KAuSe (space group No. 63) by MS2 => hole mass (harmonic mean over directions) 0.842 m_e
Ti2Te (space group No. 194) by DFT-PBEsol => volume 19.4 Å³ per atom
BaP4 (space group No. 14) by PET-OMAD-S (machine-learned potential) (remark: doubtful: it relaxed to a cell whose proportions differ from the given one's by over 8%) => shear modulus (Hill average) 15.85 GPa, Young's modulus (Hill average) 41.51 GPa, Poisson's ratio (Hill average) 0.309, longitudinal speed of sound in a polycrystal 4.186 km/s, transverse speed of sound in a polycrystal 2.200 km/s, elastic Debye temperature 245.7 K
GeO2 (space group No. 164) by DFT (LDA) => theoretical smallest direct gap 3.430 eV; vs measured: GeO2 (rutile, P42/mnm): band gap 4.68 eV (10 K, optical absorption)